Relaxed structures from a DFT study of Mo on In's site in InSb (F-43m)

They can include metastable forms and reference structures, such as a clean host or a free molecule. Learned potentials proposed many of the starting structures, and made any amorphous part.

A periodic cell (In63MoSb64, net moment 3 μB), relaxed in r2SCAN+rVV10:
128
Lattice="-13.0415 0 13.0415 0 13.0415 13.0415 -13.0415 13.0415 0" pbc="T T T"
In -3.238 0.002 3.241
In -13.044 9.81 3.246
In -13.022 16.272 3.249
In -3.251 6.493 3.252
In -6.514 9.763 3.257
In -9.761 13.042 3.282
Sb -4.89 4.879 4.888
Sb -8.152 8.142 4.89
Sb -11.404 11.409 4.9
Sb -14.667 14.669 4.895
In -6.52 0.005 6.52
In -13.044 6.523 6.519
In -6.523 6.508 6.519
In -16.303 9.788 6.521
In -9.784 9.763 6.529
In -3.26 9.764 6.511
In -13.038 13.04 6.528
In -6.521 13.027 6.521
In -16.299 16.301 6.525
In -9.782 16.316 6.533
In -13.039 19.565 6.524
Sb -4.895 8.143 8.147
Sb -8.154 4.879 8.152
Sb -11.414 8.136 8.164
Sb -14.67 11.408 8.157
Sb -8.156 11.404 8.154
Sb -17.93 14.67 8.155
Sb -11.41 14.677 8.156
Sb -14.671 17.937 8.152
In -9.802 0.003 9.802
In -16.304 6.522 9.78
In -9.79 6.493 9.791
In -3.258 6.527 9.783
In -19.566 9.789 9.783
In -13.042 9.776 9.787
In -6.529 9.765 9.783
In -16.299 13.042 9.786
In -9.783 13.042 9.785
In -3.28 13.041 9.759
In -19.56 16.301 9.785
In -13.041 16.309 9.785
In -6.53 16.314 9.785
Sb -11.421 4.857 11.422
Sb -14.668 8.14 11.415
Sb -8.162 8.137 11.414
Sb -17.928 11.408 11.414
Sb -11.412 11.409 11.414
Sb -4.897 11.409 11.404
Sb -21.19 14.668 11.416
Sb -14.67 14.676 11.413
Sb -8.155 14.677 11.413
Sb -17.931 17.937 11.412
Sb -11.413 17.942 11.412
Sb -14.672 21.206 11.411
Mo -13.05 0.043 13.046
In -13.041 6.504 13.043
In -6.517 6.524 13.044
In -22.845 9.814 13.04
In -16.297 9.776 13.041
In -9.786 9.775 13.043
In -3.24 9.812 13.043
In -19.557 13.04 13.046
In -13.042 13.043 13.042
In -6.526 13.037 13.037
In -16.299 16.309 13.041
In -9.786 16.309 13.042
In -3.246 16.27 13.026
In -13.044 19.576 13.041
In -6.523 19.563 13.04
In -22.834 16.273 13.06
Sb -24.492 14.575 14.628
Sb -14.583 24.536 14.589
Sb -14.66 4.857 14.663
Sb -17.919 8.136 14.669
Sb -11.413 8.141 14.669
Sb -21.184 11.41 14.679
Sb -14.669 11.409 14.67
Sb -8.155 11.408 14.67
Sb -17.928 14.677 14.671
Sb -11.413 14.675 14.671
Sb -4.893 14.665 14.667
Sb -21.195 17.931 14.672
Sb -14.672 17.942 14.67
Sb -8.153 17.935 14.672
Sb -17.924 21.214 14.666
Sb -11.415 21.207 14.67
In -13.04 9.775 16.297
In -6.517 9.79 16.302
In -16.3 13.042 16.299
In -9.785 13.041 16.298
In -19.551 16.316 16.3
In -13.043 16.309 16.297
In -6.524 16.299 16.297
In -22.817 19.566 16.305
In -16.297 19.582 16.295
In -9.789 19.567 16.296
Sb -14.668 8.136 17.92
Sb -17.929 11.404 17.926
Sb -11.412 11.408 17.927
Sb -21.18 14.69 17.943
Sb -14.672 14.676 17.927
Sb -8.154 14.668 17.928
Sb -24.449 17.931 17.928
Sb -11.414 17.935 17.931
Sb -17.928 17.955 17.928
Sb -21.192 21.203 17.931
Sb -14.668 21.21 17.927
Sb -17.921 24.46 17.924
In -9.779 9.79 19.564
In -13.046 13.038 19.555
In -16.3 16.315 19.551
In -9.785 16.3 19.558
In -19.562 19.578 19.563
Sb -14.678 11.407 21.183
Sb -17.943 14.689 21.18
Sb -11.417 14.667 21.188
Sb -14.672 17.93 21.195
Sb -21.195 17.955 21.198
Sb -24.457 21.214 21.199
Sb -17.932 21.202 21.197
Sb -21.201 24.462 21.202
In -13.039 9.813 22.843
In -13.057 16.275 22.832
In -22.829 19.583 22.829
Sb -14.628 14.579 24.487
Sb -17.925 17.928 24.454
Sb -21.201 21.214 24.46
Sb -24.543 24.549 24.543

A periodic cell (In26MoSb27, charge +1, net moment 2 μB), relaxed in HSE06 with forces of up to 0.10 eV/Å left:
54
Lattice="9.7811 0 -9.7811 0 9.7811 -9.7811 9.7811 9.7811 0" pbc="T T T"
Sb 11.283 11.317 -18.068
Sb 17.959 17.981 -17.959
Sb 14.66 14.657 -17.928
In 13.027 9.81 -16.316
Sb 11.42 8.168 -14.667
Sb 8.158 11.409 -14.653
Sb 14.674 11.447 -14.671
Sb 11.414 14.657 -14.685
Sb 17.93 14.661 -14.66
Sb 14.67 17.921 -14.672
In 6.523 6.521 -13.035
In 9.783 9.774 -13.028
In 16.319 9.806 -13.024
In 13.029 13.044 -13.028
Sb 11.413 4.912 -11.413
Sb 8.149 8.146 -11.413
Sb 14.667 8.166 -11.417
Sb 4.914 11.411 -11.404
Sb 11.407 11.407 -11.41
Sb 8.163 14.67 -11.401
Sb 14.679 14.659 -11.412
Sb 11.391 17.984 -11.374
Sb 18.051 11.332 -11.283
In 9.78 6.532 -9.782
In 6.536 9.774 -9.777
In 13.026 9.772 -9.784
In 9.782 13.027 -9.78
Mo 9.772 19.451 -9.787
In 6.527 3.26 -9.742
In 3.278 6.524 -9.747
Sb 11.409 8.146 -8.152
Sb 8.155 11.406 -8.152
Sb 14.645 11.408 -8.158
Sb 11.399 14.668 -8.159
Sb 8.149 4.912 -8.148
Sb 4.899 8.169 -8.139
In 6.504 0.05 -6.505
In 3.256 3.28 -6.519
In 9.752 3.254 -6.535
In 0.025 6.525 -6.503
In 6.513 6.53 -6.503
In 13.036 6.521 -6.526
In 9.778 9.771 -6.531
In 6.538 13.044 -6.532
Sb 4.89 4.887 -4.891
Sb 8.148 8.165 -4.889
Sb 11.402 11.407 -4.91
In 3.279 0.051 -3.273
In 6.527 3.282 -3.259
In 3.275 6.53 -3.271
In 9.77 6.523 -3.27
In 0.033 3.258 -3.247
In 3.25 3.257 -0.033
In 6.508 6.521 -0.022

A periodic cell (In26MoSb27, net moment 3 μB), relaxed in HSE06:
54
Lattice="9.7811 0 -9.7811 0 9.7811 -9.7811 9.7811 9.7811 0" pbc="T T T"
In 13.026 13.009 -19.539
Sb 18.002 18.016 -18.01
Sb 11.402 11.293 -17.934
Sb 14.671 14.678 -17.942
In 9.782 6.556 -16.311
In 13.078 9.784 -16.264
In 9.806 13.012 -16.311
In 16.309 13.058 -16.308
In 13.044 16.303 -16.301
Sb 11.422 8.15 -14.661
Sb 8.158 11.415 -14.663
Sb 14.67 11.448 -14.673
Sb 11.407 14.678 -14.672
Sb 17.942 14.675 -14.669
Sb 14.672 17.943 -14.67
In 6.519 6.519 -13.038
In 9.785 9.776 -13.036
In 13.036 13.057 -13.031
Sb 11.406 4.861 -11.402
Sb 8.155 8.145 -11.406
Sb 14.662 8.15 -11.423
Sb 17.942 11.275 -11.405
Sb 4.897 11.414 -11.404
Sb 11.408 11.416 -11.409
Sb 8.152 14.687 -11.412
Sb 14.673 14.675 -11.394
Sb 11.331 18.014 -11.344
Mo 9.783 0.051 -9.781
In 9.782 6.505 -9.779
In 3.244 6.557 -9.774
In 16.313 6.552 -9.781
In 6.525 9.777 -9.776
In 13.037 9.776 -9.786
In 16.324 13.004 -9.791
In 9.779 13.051 -9.782
Sb 8.161 4.86 -8.155
Sb 11.407 8.146 -8.155
Sb 8.152 11.416 -8.153
Sb 14.662 11.412 -8.155
Sb 11.406 14.684 -8.152
Sb 4.9 8.15 -8.139
In 6.538 0.026 -6.533
In 3.258 3.273 -6.522
In 6.531 6.503 -6.529
In 9.776 9.776 -6.525
Sb 4.891 4.889 -4.89
Sb 8.14 8.149 -4.901
Sb 11.405 11.413 -4.9
In 6.524 3.271 -3.255
In 9.785 6.549 -3.254
In 6.481 9.781 -3.302
In 3.245 0.026 -3.245
In 3.252 6.503 -3.25
In 9.768 13.008 -3.241

A periodic cell (In26MoSb27, charge +3), relaxed in HSE06:
54
Lattice="9.7811 0 -9.7811 0 9.7811 -9.7811 9.7811 9.7811 0" pbc="T T T"
Sb 11.231 11.253 -18.131
Sb 18.009 18.017 -18.014
Sb 14.677 14.675 -17.912
Sb 11.406 8.164 -14.659
Sb 8.168 11.383 -14.652
Sb 14.675 11.484 -14.667
Sb 11.431 14.678 -14.664
Sb 17.922 14.675 -14.67
Sb 14.672 17.919 -14.671
In 6.524 6.528 -13.034
In 9.785 9.769 -13.012
In 13.014 13.044 -13.007
Sb 11.395 4.928 -11.402
Sb 8.141 8.15 -11.417
Sb 14.658 8.162 -11.411
Sb 4.913 11.385 -11.395
Sb 11.405 11.399 -11.408
Sb 8.162 14.635 -11.402
Sb 14.671 14.671 -11.419
Sb 11.345 18.023 -11.315
Sb 18.096 11.281 -11.238
In 9.776 6.561 -9.784
In 6.55 9.774 -9.773
In 13.008 9.764 -9.79
In 9.779 13.006 -9.781
Mo 9.77 19.482 -9.789
In 6.494 3.298 -9.713
In 3.275 6.51 -9.714
Sb 8.162 4.925 -8.163
Sb 4.907 8.165 -8.152
Sb 8.155 11.4 -8.152
Sb 14.645 11.376 -8.173
Sb 11.397 14.631 -8.162
Sb 11.412 8.143 -8.149
In 6.499 0.055 -6.5
In 3.275 3.27 -6.508
In 9.721 3.312 -6.484
In 0.056 6.514 -6.511
In 6.508 6.529 -6.499
In 13.037 6.535 -6.526
In 3.289 9.769 -6.49
In 9.773 9.765 -6.55
In 6.556 13.045 -6.544
Sb 4.888 4.888 -4.893
Sb 8.154 8.162 -4.898
Sb 11.391 11.379 -4.915
In 3.283 0.056 -3.282
In 0.062 3.297 -3.287
In 6.51 3.279 -3.275
In 3.276 6.528 -3.276
In 9.733 6.523 -3.259
In 6.505 9.774 -3.273
In 3.297 3.316 -0.067
In 6.512 6.516 -0.058

A periodic cell (In26MoSb27, charge +3, net moment 2 μB), relaxed in HSE06:
54
Lattice="9.7811 0 -9.7811 0 9.7811 -9.7811 9.7811 9.7811 0" pbc="T T T"
Sb 11.306 11.335 -18.046
Sb 17.973 17.975 -17.971
Sb 14.667 14.644 -17.936
In 13.021 9.82 -16.322
Sb 11.412 8.152 -14.674
Sb 8.146 11.405 -14.666
Sb 14.67 11.414 -14.673
Sb 11.408 14.647 -14.676
Sb 17.938 14.65 -14.665
Sb 14.673 17.92 -14.67
In 6.52 6.521 -13.042
In 13.049 6.546 -13.048
In 9.771 9.801 -13.043
In 16.319 9.821 -13.022
In 13.033 13.06 -13.029
Sb 11.412 4.907 -11.416
Sb 8.143 8.13 -11.417
Sb 14.674 8.148 -11.413
Sb 4.902 11.408 -11.418
Sb 11.407 11.383 -11.409
Sb 14.677 14.648 -11.403
Sb 8.157 14.653 -11.409
Sb 11.382 17.977 -11.36
Sb 18.026 11.351 -11.309
In 3.272 6.522 -9.75
In 9.778 6.549 -9.782
In 6.52 9.804 -9.789
In 13.04 9.8 -9.772
In 9.781 13.053 -9.78
Mo 9.77 19.483 -9.79
In 6.529 3.265 -9.741
Sb 8.155 11.383 -8.153
Sb 11.407 14.651 -8.152
Sb 8.149 4.907 -8.145
Sb 11.416 8.125 -8.146
Sb 4.892 8.153 -8.146
Sb 14.66 11.402 -8.144
In 6.514 0.024 -6.514
In 3.261 3.276 -6.516
In 9.755 3.265 -6.531
In 0.022 6.524 -6.513
In 6.517 6.546 -6.509
In 13.044 6.526 -6.516
In 9.789 9.799 -6.518
In 6.533 13.061 -6.527
Sb 4.889 4.889 -4.893
Sb 8.152 8.148 -4.883
Sb 11.416 11.401 -4.897
In 3.27 0.025 -3.264
In 0.033 3.263 -3.251
In 6.521 3.285 -3.265
In 9.771 6.532 -3.259
In 3.249 3.268 -0.033
In 6.515 6.527 -0.018

A periodic cell (In26MoSb27, charge -1, net moment 2 μB), relaxed in HSE06:
54
Lattice="9.7811 0 -9.7811 0 9.7811 -9.7811 9.7811 9.7811 0" pbc="T T T"
In 13.03 13 -19.526
In 16.347 16.335 -19.534
Sb 18.118 18.025 -18.103
Sb 11.388 11.325 -17.914
Sb 14.671 14.686 -17.941
In 16.384 19.496 -16.381
In 13.064 9.783 -16.278
In 9.801 13.03 -16.288
In 16.301 13.055 -16.306
In 13.062 16.313 -16.283
In 19.557 16.335 -16.333
Sb 11.419 8.144 -14.665
Sb 8.139 11.402 -14.686
Sb 14.668 11.432 -14.673
Sb 11.413 14.692 -14.66
Sb 17.936 14.689 -14.679
Sb 14.674 17.986 -14.671
In 16.277 9.785 -13.068
In 16.283 16.311 -13.055
In 13.039 6.511 -13.022
In 9.781 9.786 -13.048
In 6.512 13.024 -13.043
In 13.044 13.056 -13.032
In 9.79 16.332 -13.011
In 12.958 19.495 -12.966
Sb 11.412 4.862 -11.4
Sb 8.151 8.147 -11.412
Sb 14.68 8.144 -11.408
Sb 17.962 11.301 -11.421
Sb 4.867 11.398 -11.421
Sb 11.411 11.413 -11.408
Sb 8.136 14.67 -11.424
Sb 14.673 14.684 -11.394
Sb 11.217 18.029 -11.248
Mo 9.784 0.14 -9.776
In 9.783 6.508 -9.778
In 6.511 9.782 -9.784
In 13.052 9.783 -9.777
In 16.324 12.996 -9.811
In 9.779 13.058 -9.782
In 12.99 16.341 -9.806
Sb 8.153 4.861 -8.158
Sb 4.883 8.143 -8.154
Sb 8.148 11.412 -8.155
Sb 11.412 8.148 -8.149
Sb 14.691 11.402 -8.143
Sb 11.422 14.669 -8.141
In 3.269 3.248 -6.517
In 6.526 6.51 -6.536
In 9.78 9.786 -6.512
Sb 4.891 4.891 -4.889
Sb 8.142 8.144 -4.895
Sb 11.421 11.404 -4.878
In 9.768 13.024 -3.261

A periodic cell (In26MoSb27, charge -1, net moment 4 μB), relaxed in HSE06:
54
Lattice="9.7811 0 -9.7811 0 9.7811 -9.7811 9.7811 9.7811 0" pbc="T T T"
In 13.024 13.03 -19.507
In 16.326 16.315 -19.542
Sb 11.36 11.372 -17.965
Sb 18.032 17.934 -18.007
Sb 14.67 14.686 -17.932
In 16.365 19.548 -16.355
In 13.022 9.833 -16.315
In 9.829 13.041 -16.305
In 16.294 13.051 -16.296
In 13.057 16.314 -16.288
In 19.558 16.307 -16.308
Sb 11.426 8.149 -14.68
Sb 8.161 11.413 -14.682
Sb 14.67 11.416 -14.672
Sb 11.417 14.687 -14.669
Sb 17.927 14.688 -14.673
Sb 14.672 17.987 -14.671
In 16.288 16.315 -13.052
In 13.04 6.519 -13.027
In 9.788 9.774 -13.049
In 16.32 9.831 -13.028
In 6.513 13.021 -13.04
In 19.522 13.045 -13.037
In 13.051 13.052 -13.044
In 9.791 16.31 -13.029
In 12.981 19.549 -12.986
Sb 11.417 4.868 -11.411
Sb 8.152 8.146 -11.409
Sb 14.694 8.15 -11.418
Sb 4.868 11.409 -11.398
Sb 11.415 11.411 -11.412
Sb 17.976 11.385 -11.388
Sb 8.14 14.669 -11.419
Sb 14.673 14.688 -11.408
Sb 11.318 17.937 -11.328
In 9.782 6.5 -9.779
In 6.508 9.771 -9.775
In 13.054 9.771 -9.786
Mo 19.553 9.793 -9.788
In 16.321 13.033 -9.828
In 9.78 13.051 -9.781
In 13.02 16.314 -9.793
Sb 11.411 8.146 -8.152
Sb 8.145 11.411 -8.15
Sb 14.694 11.407 -8.164
Sb 8.148 4.868 -8.147
Sb 4.87 8.15 -8.141
Sb 11.421 14.664 -8.142
In 6.525 6.519 -6.53
In 9.774 9.773 -6.512
In 13.052 13.02 -6.519
Sb 4.89 4.884 -4.89
Sb 8.138 8.149 -4.879
Sb 11.4 11.412 -4.88

A periodic cell (In26MoSb27, charge -3), relaxed in HSE06:
54
Lattice="9.7811 0 -9.7811 0 9.7811 -9.7811 9.7811 9.7811 0" pbc="T T T"
In 13.051 13.018 -19.5
In 16.395 16.378 -19.501
Sb 18.191 18.17 -18.233
Sb 11.446 11.306 -17.901
Sb 14.692 14.716 -17.94
In 19.472 16.383 -16.429
In 16.419 19.472 -16.427
In 9.855 13.025 -16.303
In 16.299 13.075 -16.293
In 13.093 16.331 -16.268
Sb 11.393 8.111 -14.7
Sb 8.146 11.413 -14.712
Sb 14.67 11.43 -14.682
Sb 11.433 14.709 -14.664
Sb 17.953 14.71 -14.685
Sb 14.688 18.042 -14.672
In 9.788 9.791 -13.073
In 16.27 16.312 -13.085
In 13.02 6.508 -13.028
In 6.533 13.025 -13.043
In 19.488 12.987 -13.037
In 13.067 13.075 -13.042
In 9.859 16.365 -12.974
In 12.933 19.474 -12.944
Sb 11.404 4.834 -11.418
Sb 8.153 8.148 -11.424
Sb 14.686 8.127 -11.416
Sb 17.988 11.203 -11.405
Sb 4.866 11.41 -11.43
Sb 11.418 11.418 -11.419
Sb 8.142 14.695 -11.435
Sb 14.687 14.704 -11.391
Sb 11.127 18.157 -11.182
In 16.347 12.963 -9.882
In 12.933 16.379 -9.888
Mo 9.835 0.268 -9.759
In 9.789 6.497 -9.788
In 6.505 9.788 -9.786
In 13.072 9.791 -9.782
In 9.785 13.08 -9.785
Sb 8.158 4.832 -8.174
Sb 4.875 8.11 -8.182
Sb 11.418 8.148 -8.152
Sb 8.151 11.418 -8.151
Sb 14.711 11.417 -8.149
Sb 11.431 14.7 -8.147
In 6.544 6.503 -6.557
In 3.309 9.744 -6.484
In 9.79 9.793 -6.496
In 13.047 13.036 -6.541
Sb 4.896 4.891 -4.896
Sb 8.158 8.12 -4.89
Sb 11.437 11.423 -4.875
In 6.491 9.777 -3.306

A periodic cell (In26MoSb27, charge -2, net moment 1 μB), relaxed in HSE06:
54
Lattice="9.7811 0 -9.7811 0 9.7811 -9.7811 9.7811 9.7811 0" pbc="T T T"
In 13.039 13.017 -19.514
In 16.372 16.359 -19.523
Sb 18.125 18.093 -18.142
Sb 11.391 11.319 -17.959
Sb 14.688 14.701 -17.948
In 19.513 16.363 -16.381
In 16.392 19.508 -16.394
In 9.847 13.024 -16.315
In 16.305 13.066 -16.304
In 13.081 16.323 -16.283
Sb 11.415 8.137 -14.694
Sb 8.153 11.42 -14.7
Sb 14.676 11.428 -14.681
Sb 11.421 14.702 -14.669
Sb 17.951 14.699 -14.686
Sb 14.684 18.014 -14.676
In 9.79 9.788 -13.069
In 16.285 16.316 -13.072
In 13.035 6.518 -13.037
In 6.53 13.033 -13.045
In 19.514 13.008 -13.033
In 13.059 13.067 -13.046
In 9.839 16.356 -12.993
In 12.963 19.509 -12.971
Sb 11.417 4.859 -11.42
Sb 14.688 8.141 -11.422
Sb 8.16 8.15 -11.421
Sb 17.992 11.278 -11.382
Sb 4.877 11.415 -11.423
Sb 11.419 11.417 -11.421
Sb 8.149 14.689 -11.431
Sb 14.677 14.699 -11.399
Sb 11.214 18.093 -11.24
Mo 9.803 0.144 -9.777
In 9.79 6.5 -9.786
In 6.512 9.784 -9.789
In 13.066 9.786 -9.788
In 16.338 12.999 -9.849
In 9.785 13.067 -9.79
In 12.972 16.365 -9.846
Sb 8.157 4.858 -8.159
Sb 4.883 8.136 -8.164
Sb 11.419 8.15 -8.156
Sb 8.154 11.416 -8.158
Sb 14.698 11.418 -8.156
Sb 11.422 14.689 -8.153
In 6.538 6.516 -6.543
In 3.278 9.792 -6.519
In 9.787 9.787 -6.51
In 13.047 13.039 -6.537
Sb 4.897 4.891 -4.899
Sb 8.155 8.139 -4.889
Sb 11.424 11.421 -4.885
In 6.519 9.799 -3.279

A periodic cell (In26MoSb27, charge +1, net moment 2 μB), relaxed in DD-RSH-CAM with forces of up to 0.10 eV/Å left:
54
Lattice="9.7811 0 -9.7811 0 9.7811 -9.7811 9.7811 9.7811 0" pbc="T T T"
Sb 11.283 11.317 -18.068
Sb 17.959 17.981 -17.959
Sb 14.66 14.657 -17.928
In 13.027 9.81 -16.316
Sb 11.42 8.168 -14.667
Sb 8.158 11.409 -14.653
Sb 14.674 11.447 -14.671
Sb 11.414 14.657 -14.685
Sb 17.93 14.661 -14.66
Sb 14.67 17.921 -14.672
In 6.523 6.521 -13.035
In 9.783 9.774 -13.028
In 16.319 9.806 -13.024
In 13.029 13.044 -13.028
Sb 11.413 4.912 -11.413
Sb 8.149 8.146 -11.413
Sb 14.667 8.166 -11.417
Sb 4.914 11.411 -11.404
Sb 11.407 11.407 -11.41
Sb 8.163 14.67 -11.401
Sb 14.679 14.659 -11.412
Sb 11.391 17.984 -11.374
Sb 18.051 11.332 -11.283
In 9.78 6.532 -9.782
In 6.536 9.774 -9.777
In 13.026 9.772 -9.784
In 9.782 13.027 -9.78
Mo 9.772 19.451 -9.787
In 6.527 3.26 -9.742
In 3.278 6.524 -9.747
Sb 11.409 8.146 -8.152
Sb 8.155 11.406 -8.152
Sb 14.645 11.408 -8.158
Sb 11.399 14.668 -8.159
Sb 8.149 4.912 -8.148
Sb 4.899 8.169 -8.139
In 6.504 0.05 -6.505
In 3.256 3.28 -6.519
In 9.752 3.254 -6.535
In 0.025 6.525 -6.503
In 6.513 6.53 -6.503
In 13.036 6.521 -6.526
In 9.778 9.771 -6.531
In 6.538 13.044 -6.532
Sb 4.89 4.887 -4.891
Sb 8.148 8.165 -4.889
Sb 11.402 11.407 -4.91
In 3.279 0.051 -3.273
In 6.527 3.282 -3.259
In 3.275 6.53 -3.271
In 9.77 6.523 -3.27
In 0.033 3.258 -3.247
In 3.25 3.257 -0.033
In 6.508 6.521 -0.022

A periodic cell (In26MoSb27, net moment 3 μB), relaxed in DD-RSH-CAM:
54
Lattice="9.7811 0 -9.7811 0 9.7811 -9.7811 9.7811 9.7811 0" pbc="T T T"
In 13.024 13.007 -19.535
Sb 18.001 18.017 -18.01
Sb 11.404 11.29 -17.932
Sb 14.671 14.678 -17.943
In 9.78 6.557 -16.312
In 13.08 9.786 -16.262
In 9.81 13.01 -16.313
In 16.31 13.059 -16.309
In 13.044 16.303 -16.301
Sb 11.423 8.15 -14.662
Sb 8.159 11.416 -14.663
Sb 14.67 11.452 -14.673
Sb 11.406 14.678 -14.672
Sb 17.944 14.676 -14.669
Sb 14.672 17.943 -14.67
In 6.519 6.518 -13.038
In 13.033 6.503 -13.03
In 9.785 9.776 -13.036
In 19.545 13.006 -13.02
In 13.035 13.059 -13.03
Sb 11.406 4.858 -11.402
Sb 8.155 8.144 -11.406
Sb 14.663 8.15 -11.423
Sb 17.94 11.271 -11.408
Sb 4.897 11.415 -11.403
Sb 11.408 11.415 -11.408
Sb 8.152 14.688 -11.412
Sb 14.673 14.675 -11.392
Sb 11.331 18.015 -11.345
Mo 9.783 0.052 -9.781
In 9.782 6.503 -9.78
In 3.243 6.559 -9.776
In 16.314 6.553 -9.78
In 6.525 9.776 -9.776
In 13.038 9.776 -9.786
In 16.327 13.002 -9.795
In 9.778 13.051 -9.782
Sb 8.161 4.857 -8.155
Sb 11.407 8.145 -8.155
Sb 8.152 11.415 -8.153
Sb 14.662 11.413 -8.156
Sb 11.406 14.685 -8.152
Sb 4.899 8.15 -8.138
In 6.538 0.025 -6.533
In 3.258 3.274 -6.523
In 6.532 6.502 -6.53
In 9.776 9.775 -6.524
Sb 4.891 4.89 -4.89
Sb 8.14 8.148 -4.899
Sb 11.404 11.414 -4.9
In 6.525 3.271 -3.255
In 9.787 6.55 -3.254
In 6.479 9.783 -3.304
In 3.245 0.025 -3.244

A periodic cell (In26MoSb27, charge +3), relaxed in DD-RSH-CAM:
54
Lattice="9.7811 0 -9.7811 0 9.7811 -9.7811 9.7811 9.7811 0" pbc="T T T"
Sb 11.229 11.251 -18.135
Sb 18.013 18.022 -18.019
Sb 14.676 14.672 -17.915
In 13.062 9.782 -16.278
Sb 11.407 8.164 -14.664
Sb 8.17 11.383 -14.657
Sb 14.674 11.483 -14.667
Sb 11.426 14.675 -14.666
Sb 17.926 14.675 -14.669
Sb 14.673 17.924 -14.671
In 6.52 6.526 -13.036
In 9.784 9.77 -13.015
In 16.292 9.786 -13.047
In 13.014 13.047 -13.006
Sb 11.396 4.925 -11.402
Sb 8.14 8.147 -11.418
Sb 14.662 8.162 -11.412
Sb 4.91 11.386 -11.396
Sb 11.405 11.397 -11.408
Sb 8.159 14.635 -11.404
Sb 14.673 14.668 -11.414
Sb 11.338 18.032 -11.308
Sb 18.103 11.278 -11.235
In 9.775 6.559 -9.783
In 6.547 9.775 -9.774
In 13.011 9.765 -9.789
In 9.78 13.01 -9.782
Mo 9.768 19.481 -9.787
In 6.503 3.289 -9.722
In 3.269 6.516 -9.722
Sb 8.162 4.921 -8.161
Sb 4.902 8.165 -8.151
Sb 8.155 11.399 -8.152
Sb 14.649 11.376 -8.173
Sb 11.399 14.631 -8.159
Sb 11.413 8.14 -8.148
In 6.506 0.05 -6.506
In 3.276 3.267 -6.51
In 9.732 3.302 -6.494
In 0.049 6.52 -6.518
In 6.509 6.531 -6.499
In 13.039 6.534 -6.523
In 9.774 9.766 -6.547
In 6.556 13.048 -6.542
Sb 4.888 4.888 -4.893
Sb 8.154 8.162 -4.893
Sb 11.392 11.38 -4.912
In 3.278 0.05 -3.277
In 0.054 3.29 -3.279
In 6.512 3.277 -3.276
In 3.275 6.53 -3.276
In 9.742 6.53 -3.251
In 3.288 3.308 -0.058
In 6.518 6.521 -0.051

A periodic cell (In26MoSb27, charge +3, net moment 2 μB), relaxed in DD-RSH-CAM:
54
Lattice="9.7811 0 -9.7811 0 9.7811 -9.7811 9.7811 9.7811 0" pbc="T T T"
Sb 11.3 11.343 -18.049
Sb 17.974 17.973 -17.972
Sb 14.665 14.643 -17.937
In 13.014 9.836 -16.33
Sb 11.417 8.156 -14.677
Sb 8.148 11.406 -14.666
Sb 14.67 11.419 -14.672
Sb 11.406 14.646 -14.677
Sb 17.94 14.65 -14.663
Sb 14.673 17.924 -14.67
In 13.047 6.544 -13.049
In 9.771 9.799 -13.043
In 16.325 9.835 -13.015
In 13.028 13.06 -13.026
In 16.3 16.302 -13.042
Sb 11.412 4.904 -11.414
Sb 8.143 8.13 -11.416
Sb 14.675 8.15 -11.419
Sb 4.904 11.41 -11.417
Sb 11.406 11.379 -11.409
Sb 14.678 14.647 -11.401
Sb 8.158 14.651 -11.408
Sb 11.382 17.976 -11.358
Sb 18.033 11.359 -11.304
In 9.777 6.546 -9.783
In 6.519 9.803 -9.789
In 13.04 9.796 -9.774
In 9.78 13.048 -9.781
Mo 9.771 19.486 -9.789
In 6.532 3.26 -9.743
In 3.272 6.523 -9.748
Sb 8.155 11.38 -8.153
Sb 11.405 14.649 -8.154
Sb 8.151 4.902 -8.145
Sb 11.414 8.123 -8.148
Sb 4.892 8.156 -8.139
Sb 14.658 11.401 -8.146
In 6.516 0.027 -6.516
In 3.261 3.272 -6.518
In 9.762 3.258 -6.537
In 0.023 6.526 -6.514
In 6.518 6.544 -6.509
In 13.044 6.526 -6.516
In 9.788 9.796 -6.518
In 6.537 13.061 -6.529
Sb 4.889 4.883 -4.893
Sb 8.148 8.151 -4.88
Sb 11.414 11.401 -4.899
In 3.268 0.029 -3.262
In 6.523 3.282 -3.265
In 9.771 6.533 -3.257
In 0.03 3.258 -3.248
In 3.244 3.262 -0.028
In 6.515 6.528 -0.018

A periodic cell (In26MoSb27, charge -1, net moment 2 μB), relaxed in DD-RSH-CAM:
54
Lattice="9.7811 0 -9.7811 0 9.7811 -9.7811 9.7811 9.7811 0" pbc="T T T"
In 13.03 12.998 -19.526
In 16.348 16.334 -19.531
Sb 18.129 18.024 -18.116
Sb 11.395 11.326 -17.908
Sb 14.668 14.686 -17.941
In 16.392 19.487 -16.389
In 9.802 13.028 -16.287
In 16.302 13.057 -16.308
In 13.065 16.317 -16.281
In 19.553 16.336 -16.335
Sb 11.418 8.143 -14.665
Sb 8.135 11.4 -14.689
Sb 14.668 11.435 -14.673
Sb 11.413 14.694 -14.662
Sb 17.936 14.69 -14.677
Sb 14.674 17.996 -14.671
In 16.281 16.314 -13.058
In 13.038 6.511 -13.021
In 9.779 9.787 -13.049
In 6.512 13.023 -13.042
In 13.043 13.058 -13.031
In 9.794 16.332 -13.009
In 12.95 19.486 -12.959
Sb 11.412 4.86 -11.4
Sb 8.151 8.146 -11.413
Sb 14.681 8.143 -11.406
Sb 17.955 11.302 -11.427
Sb 4.864 11.395 -11.424
Sb 11.41 11.412 -11.407
Sb 8.135 14.672 -11.425
Sb 14.676 14.685 -11.394
Sb 11.206 18.028 -11.235
Mo 9.785 0.154 -9.775
In 9.783 6.508 -9.778
In 6.51 9.783 -9.786
In 13.052 9.783 -9.776
In 16.324 12.994 -9.811
In 9.779 13.06 -9.782
In 12.989 16.34 -9.809
Sb 8.154 4.859 -8.158
Sb 4.882 8.141 -8.156
Sb 8.149 11.412 -8.155
Sb 11.412 8.148 -8.148
Sb 14.694 11.399 -8.14
Sb 11.422 14.671 -8.141
In 3.27 3.248 -6.518
In 6.526 6.51 -6.537
In 3.287 9.781 -6.493
In 9.781 9.786 -6.511
Sb 4.891 4.891 -4.889
Sb 8.144 8.142 -4.895
Sb 11.425 11.402 -4.876
In 6.492 9.783 -3.291
In 9.767 13.022 -3.261
